DFT results

Calculations on Li4SrP2 (R-3m) with PET-OMAD-S (machine-learned potential) yield a V/N of 17 Å^3/atom.
With MACE-MPA-0+D3(BJ) (machine-learned potential), we obtain for ordered Hg0.8Zn0.2Te (I-4m2, tetragonal) a V/N of 34 Å^3/atom.
With DFT-r2SCAN, we obtain for Al2IrRhRu2Ti2 (I4mm, tetragonal) a V/N of 14 Å^3/atom.
Calculations on Cd3Se2Te (P3m1) with PET-OMat-S (machine-learned potential) yield a V/N of 32 Å^3/atom.
Experimentally, Fe (Im-3m) has a volume of 11.76 Å³/atom (298 K, diffraction). Calculations on bcc Fe with DFT-PBEsol yield a V/N of 11 Å^3/atom.
Calculations on TiSiO4 (I-4) with rigid-ion Morse (force field) yield a V/N of 20 Å^3/atom.
Calculations on HfO4W (Pmmm, orthorhombic) with DFT-PBEsol yield a V/N of 12 Å^3/atom.
With SevenNet-0 (machine-learned potential), we obtain for C2SiTi (P6_3mc, hexagonal) a V/N of 12 Å^3/atom.
With DFT-PBE, we obtain for AlGa2N3 (Cmc2_1, orthorhombic) a V/N of 11 Å^3/atom.
In experiments on CaBr2 (Pnnm), the volume is 32.74 Å³/atom (diffraction). With DFT-PBEsol, we obtain for CaCl2-type CaBr2 (Pnnm) a V/N of 32 Å^3/atom.
Calculations on BiGeScTe4 (R3m, rhombohedral) with rev-vdW-DF2 yield a V/N of 31 Å^3/atom.
Calculations on Fe2CoNiB2 (Fmm2) with DFT-PBE yield a V/N of 9 Å^3/atom.